First-principles data

| Crystal | Space group | Case | Theory | Remark | Result | expt. |
|---|---|---|---|---|---|---|
| Mg2In2Se5 | #164 | - | r2SCAN+rVV10 | - | calculated band gap 1.06 eV | - |
| SrAl2P2 | #194 | temperature: 600 K | r2SCAN | - | lattice thermal conductivity (a) 6.0 W/(m K); lattice thermal conductivity (b) 6.0 W/(m K); lattice thermal conductivity (c) 4.2 W/(m K) | - |
| Ba3P14 | #14 | temperature: 300 K | r2SCAN | - | cubic forces at classical thermal displacements percent of harmonic 17; four phonon percent of heat carrying phonons scattering 10; tunnelling percent of conductivity 18 | - |
| Y3ScO6 | #206 | - | r2SCAN | - | static dielectric constant 14.5 | - |
| full-Heusler Co2MnGe | - | - | PBEsol | - | resistivity at 300 K 11.0 μΩ cm | resistivity 48 μΩ cm (L21 Heusler, 295 K, four-point contact) |
| NdSBr | #14 | temperature: 300 K | r2SCAN+rVV10 | - | lattice thermal conductivity within one 100 nm grain (a) 1.1 W/(m K); lattice thermal conductivity within one 100 nm grain (b) 1.9 W/(m K); lattice thermal conductivity within one 100 nm grain (c) 1.8 W/(m K) | - |
| MgHfN2 | #62 | electrons as charge carriers | HSE06 + SOC | - | highest power factor over relaxation time (300 K) 6.7 ×10¹⁰ W/(m K² s); highest power factor over relaxation time (600 K) 17 ×10¹⁰ W/(m K² s); highest power factor over relaxation time (900 K) 29 ×10¹⁰ W/(m K² s) | - |
| NaCl-type terbium monophosphide | - | p-type carriers | HSE06 | - | Seebeck coefficient at 900 K (doping 1e+18 per cm³) -12 μV/K; Seebeck coefficient at 900 K (doping 1e+19 per cm³) -12 μV/K; Seebeck coefficient at 900 K (doping 1e+20 per cm³) -6 μV/K; Seebeck coefficient at 900 K (doping 1e+21 per cm³) 39 μV/K | - |
| La4O4SeS2 | Amm2 | - | r2SCAN | - | mean longitudinal polar phonon 42 meV | - |
| Sr2TmTaO6 | #14 | temperature: 600 K | r2SCAN | - | lattice thermal conductivity 2.0 W/(m K); isotopically pure lattice thermal conductivity 2.0 W/(m K); lattice thermal conductivity in 100 nm grains 1.8 W/(m K); lattice thermal diffusivity 0.70 mm²/s; isochoric heat capacity 2.83 MJ/(m³ K); heat capacity weighted anharmonic linewidth percent of frequency 6.7 | - |
| Ni2In-type calcium dihydride | - | - | r2SCAN + SOC | - | undoped conductivity over relaxation time (a, 600 K) 0.00021 ×10¹⁸ per Ω m s; undoped conductivity over relaxation time (a, 900 K) 0.014 ×10¹⁸ per Ω m s; undoped conductivity over relaxation time (c, 600 K) 7.6e-05 ×10¹⁸ per Ω m s; undoped conductivity over relaxation time (c, 900 K) 0.0050 ×10¹⁸ per Ω m s | - |
| LaGa6 | #125 | - | r2SCAN | - | percent change of axes for 1 percent of volume (a) 0.40; percent change of axes for 1 percent of volume (c) 0.20 | - |
| 2H epsilon-gallium monoselenide | - | - | r2SCAN+rVV10 | - | mean phonon frequency (Ga) 173 cm-1; mean phonon frequency (Se) 155 cm-1 | - |
| Sr2CeO4 (distrontium cerium oxide) | #55 | - | HSE06 | - | electronic permittivity 3.76; refractive index 1.94; birefringence 0.086; reflectance below the gap 0.102; electronic polarisability 13.1 Å³ per formula unit | - |
| ordered Ga0.2Al0.8P | #44 | temperature: 300 K | r2SCAN | - | lattice thermal conductivity 44 W/(m K); isotopically pure lattice thermal conductivity 45 W/(m K); lattice thermal conductivity in 100 nm grains 15 W/(m K); lattice thermal diffusivity 26 mm²/s; isochoric heat capacity 1.68 MJ/(m³ K); heat capacity weighted anharmonic linewidth percent of frequency 0.35 | - |
| SrMg3(CO3)4 | #155 | - | r2SCAN | - | electronic permittivity 2.63; ionic permittivity 6.98; refractive index 1.62; birefringence 0.161; reflectance below the gap 0.056; electronic polarisability 17.6 Å³ per formula unit | - |
| YTi2O5 | #59 | - | r2SCAN+U | In frozen waves, with the same functional and other k-points, the mode nearest to the one at 781i cm⁻¹ lies at 708i, so that frequency is doubtful; In frozen waves, with the same functional and other k-points, the mode nearest to the one at 108i cm⁻¹ lies at 81i, so that frequency is doubtful; In frozen waves, with the same functional and other k-points, the mode nearest to the one at 69i cm⁻¹ lies at 81i, so that frequency is doubtful | bulk modulus 103 GPa | - |
| BaSb2B2O7 | #155 | - | r2SCAN | - | rms displacement at 298 K (Ba, c) 0.103 Å; rms displacement at 298 K (Ba, perpendicular to c) 0.110 Å; rms displacement at 298 K (Sb, c) 0.084 Å; rms displacement at 298 K (Sb, perpendicular to c) 0.084 Å; rms displacement at 298 K (B, c) 0.093 Å; rms displacement at 298 K (B, perpendicular to c) 0.080 Å | - |
| Nd2Pt2O7 | #227 | - | r2SCAN | - | highest phonon frequency 647 cm-1; mean phonon frequency 355 cm-1; Debye temperature of the mean phonon frequency 681 K; widest phonon gap 51 cm-1; zero point energy 66.0 meV/atom; isochoric specific heat at 298 K 0.265 J/(g K) | - |
| monoclinic tantalum trisulphide | - | - | r2SCAN+rVV10 | - | nearest neighbours (S–S) 2.08 Å; nearest neighbours (Ta–S) 2.47 Å | - |
| AgAlSiTe4 | I-4 | at 300 K | r2SCAN+rVV10 | - | lattice thermal conductivity 2.5 W/(m K); isotopically pure lattice thermal conductivity 2.6 W/(m K); lattice thermal conductivity in 100 nm grains 1.4 W/(m K); lattice thermal diffusivity 2.0 mm²/s; isochoric heat capacity 1.28 MJ/(m³ K); heat capacity weighted anharmonic linewidth percent of frequency 1.3 | - |
| BaCaPb | Pnma | - | r2SCAN | - | electronic permittivity 15.5; ionic permittivity 11.5; refractive index 3.94; birefringence 0.144; reflectance below the gap 0.354; electronic polarisability 23.1 Å³ per formula unit | - |
| pyrochlore yttrium dititanate | - | - | r2SCAN | - | rms displacement along one axis at 0 K (Y) 0.044 Å; rms displacement along one axis at 0 K (Ti) 0.046 Å; rms displacement along one axis at 0 K (O) 0.056 Å | - |
| YbFe4P12 | Im-3 | - | r2SCAN | - | volume 13.8 Å³ per atom | - |
| MgPdPt2O6 | #65 | - | r2SCAN | without LO-TO splitting | highest zone-center phonon frequency 730 cm⁻¹ | - |
| CaCu2O4 | #53 | - | r2SCAN + SOC | The undoped crystal's own electrons and holes change the coefficient by 10 μV/K or more up to 10¹⁹ per cm³ at 900 K, and the second set's often at heavier doping and lower temperature too. Those values, of which some even have their sign reversed, hang on the gap, and on giving electrons and holes the same relaxation time. r2SCAN usually makes a gap too narrow. HSE06 gives these bands a gap of 2.52 eV | undoped Seebeck coefficient (a, 600 K) -587 μV/K; undoped Seebeck coefficient (a, 900 K) -478 μV/K; undoped Seebeck coefficient (b, 600 K) 979 μV/K; undoped Seebeck coefficient (b, 900 K) 689 μV/K; undoped Seebeck coefficient (c, 600 K) -891 μV/K; undoped Seebeck coefficient (c, 900 K) -542 μV/K | - |
| YCrWO6 | #33 | - | r2SCAN+U | - | rms displacement along one axis at 298 K (Y) 0.062 Å; rms displacement along one axis at 298 K (Cr) 0.055 Å; rms displacement along one axis at 298 K (W) 0.050 Å; rms displacement along one axis at 298 K (O) 0.070 Å | - |
| Ca2ZrTiGe2O10 | P-1 | electrons | r2SCAN + SOC | - | Seebeck coefficient at 300 K (doping 1e+18 per cm³) -708 μV/K; Seebeck coefficient at 300 K (doping 1e+19 per cm³) -510 μV/K; Seebeck coefficient at 300 K (doping 1e+20 per cm³) -314 μV/K; Seebeck coefficient at 300 K (doping 1e+21 per cm³) -126 μV/K | - |
| Hf3O3N2 | Cm | electrons | r2SCAN + SOC | - | Seebeck coefficient at 300 K (doping 1e+18 per cm³) -589 μV/K; Seebeck coefficient at 300 K (doping 1e+19 per cm³) -391 μV/K; Seebeck coefficient at 300 K (doping 1e+20 per cm³) -199 μV/K; Seebeck coefficient at 300 K (doping 1e+21 per cm³) -42 μV/K | - |
| BaZn2Sb2 | #62 | p-type carriers | r2SCAN + SOC | The undoped crystal's own electrons and holes change the coefficient by 10 μV/K or more up to 10¹⁹ per cm³ at 300 K, up to 10²⁰ at 600 K and up to 10²⁰ at 900 K, and the second set's often at heavier doping and lower temperature too. Those values, of which some even have their sign reversed, hang on the overlap, and on giving electrons and holes the same relaxation time. r2SCAN can close a real gap. HSE06 gives these bands a gap of 0.05 eV | Seebeck coefficient at 900 K (doping 1e+18 per cm³) -55 μV/K; Seebeck coefficient at 900 K (doping 1e+19 per cm³) -44 μV/K; Seebeck coefficient at 900 K (doping 1e+20 per cm³) 57 μV/K; Seebeck coefficient at 900 K (doping 1e+21 per cm³) 62 μV/K | - |
| Dy6FeTe2 | #189 | - | r2SCAN+rVV10 | 4f levels left out | calculated band gap 0.00 eV | - |
| hexagonal Ge2Sb2Te5 | P-3m1 | - | r2SCAN+rVV10 | - | vibrational free energy (50 K) 17 meV/atom; vibrational free energy (100 K) 9 meV/atom; vibrational free energy (200 K) -22 meV/atom; vibrational free energy (298 K) -65 meV/atom; vibrational free energy (600 K) -240 meV/atom; vibrational free energy (1000 K) -533 meV/atom | - |